Calculated properties

At the r2SCAN, for the best-conducting or the mean polarisation level, cubic Zn3Ni12Hf in Im-3m, #229 (remark: above a zero of ε1 at 0.48 eV that is too damped to count) shows a lowest plasmon energy for the electric field along the most conductive direction or averaged over directions of 11.17 eV. At the r2SCAN+rVV10 level, tetragonal ZnCd4Te5 in I-4, #82 shows a calculated density of 5.77 g/cm³, a decomposition energy (negative if stable) of 3 meV/atom and an E_coh of 2.47 eV atom⁻¹. According to r2SCAN, rhombohedral MgB in R-3m, #166 has a calculated density of 2.31 g/cm³, a decomposition energy (negative if stable) of 11 meV/atom, an E_coh of 4.08 eV atom⁻¹ and a DOS at EF of 0.22 per eV per atom. At the Boltzmann equation in r2SCAN+U level, orthorhombic Fe4Bi2O9 in Pbam, #55 (remark: without scattering by spins) shows a ratio of the largest to the smallest principal lattice thermal conductivity at 300 K in r2SCAN with a Hubbard U correction of 1.34, a lattice thermal conductivity along the least conductive direction at 300 K (r2SCAN+U) of 3.14 W m⁻¹ K⁻¹ and a directionally averaged κL at 300 K (BTE, r2SCAN+U) of 3.72 W m⁻¹ K⁻¹. According to r2SCAN, tetragonal Al2Zr3O in P4/mbm, #127 has a modulus of elasticity in shear of 52 GPa and a modulus of elasticity of 137 GPa. At the HSE06 level, BaYAgTe3 in Cmcm shows a computed VBM–CBM gap of 1.36 eV. Measurements on Si2ON2 (Cmc21) find a volume of 11.81 Å³/atom (diffraction). According to optB86b-vdW, sinoite (disilicon dinitride oxide) has an average volume per atom of 12.0 Å³/atom. According to r2SCAN, PKU-5 (Al4B6O15) has a phononic thermal conductivity κph parallel to the crystallographic a axis at 300 K from the BTE at the r2SCAN level of 10.72 W m⁻¹ K⁻¹, a lattice contribution to the thermal conductivity along b at 300 K (Boltzmann transport, r2SCAN meta-GGA) of 10.72 W m⁻¹ K⁻¹, a lattice thermal conductivity along [001] at 300 K obtained by solving the BTE with r2SCAN force constants of 24.16 W m⁻¹ K⁻¹, a cutoff MFP giving half of the total lattice thermal conductivity at 300 K by the BTE with the r2SCAN meta-GGA of 84.1 nm, a mean κ_lat at 300 K with no phonon–isotope scattering (r2SCAN phonon BTE) of 15.26 W m⁻¹ K⁻¹ and a Γ_4ph/Γ_total of heat-carrying phonons at 300 K (r2SCAN, BTE) of 4.7 %. At the r2SCAN+rVV10 level, Ag2CdSiTeS3 in Cm shows an enthalpy of formation of -0.44 eV atom⁻¹. According to r2SCAN, with independent particles, TiNb2C3 in C2/m has an optical constant k of the film at 365 nm of 2.52 and an optical constant n of the film at a wavelength of 365 nm of 3.76. According to r2SCAN, monoclinic CdCa5O6 in C2/m, #12 (temperature: 300, grain: 20) has a lattice thermal conductivity along [001] at 300 K obtained by solving the BTE with r2SCAN force constants of 8.52 W m⁻¹ K⁻¹. At the r2SCAN level, monoclinic CaGeN in C2/m, #12 (temperature: 300) shows a Γ_4ph/Γ_total of heat-carrying phonons at 300 K (r2SCAN, BTE) of 8.2 % and a cutoff MFP giving half of the total lattice thermal conductivity at 300 K by the BTE with the r2SCAN meta-GGA of 23.5 nm. According to HSE06, monoclinic InAs3Se6 in P2_1/m, #11 has a computed lowest direct bandgap of 0.92 eV. According to r2SCAN, orthorhombic In3PS3 in Cmc2_1, #36 has a net magnetization of 0.00 μ_B/atom. According to HSE06, stillwellite-type lanthanum borogermanate in P3_1, #144 has a HSE06 lattice thermal conductivity in the a direction at 300 K from the phonon BTE of 2.59 W m⁻¹ K⁻¹, a lattice contribution to the thermal conductivity along b at 300 K (Boltzmann transport, HSE06 hybrid functional) of 2.59 W m⁻¹ K⁻¹, a lattice thermal conductivity along the c axis at 300 K (BTE, HSE06) of 4.90 W m⁻¹ K⁻¹, a mean free path above which phonons carry half of the heat at 300 K (Boltzmann transport, HSE06) of 24.8 nm, a mean phonon thermal conductivity κph at 300 K for isotopically pure material (Boltzmann transport, HSE06) of 3.41 W m⁻¹ K⁻¹ and a 4ph share of the total scattering rate of heat-carrying phonons at 300 K (HSE06 phonon BTE) of 6.7 %. According to r2SCAN, the (011) face of monoclinic PtNiGe2 in P2_1/m, #11 (spin polarisation off) has an E_vac − EF of 4.79 eV. At the r2SCAN level, the (101) surface of ZrPd6Cu in P4/mmm shows a surface energy γ of 1.81 J/m^2. According to HSE06, Cd4ZnS5 in R3m has an enthalpy of formation of -0.79 eV atom⁻¹. At the r2SCAN level, KGa3 in I-4m2 shows a compression modulus of 39 GPa. At the r2SCAN+rVV10 level, hexagonal GaHf2C in P6_3/mmc, #194 shows a modulus of elasticity in shear of 113 GPa and a modulus of elasticity of 272 GPa. According to r2SCAN, with independent particles, AuTl3Bi in P42/mnm has an optical constant k of the film at 193 nm of 1.68, an optical constant n of the film at a wavelength of 193 nm of 0.75 and a thickness needed to block 193 nm light to OD 3 of 69 nm. According to r2SCAN, orthorhombic Pd4Yb3Ge4 in Immm, #71 has a calculated density of 10.07 g/cm³, a decomposition energy (negative if stable) of 7 meV/atom, an E_coh of 4.30 eV atom⁻¹ and a DOS at EF of 1.06 per eV per atom. At the r2SCAN level, rhombohedral NbCaN2 in R-3m, #166 shows an enthalpy of formation of -1.38 eV atom⁻¹. According to r2SCAN+rVV10, Pr4GeSbTe2 in P2/m has an average volume per atom of 32.0 Å³/atom.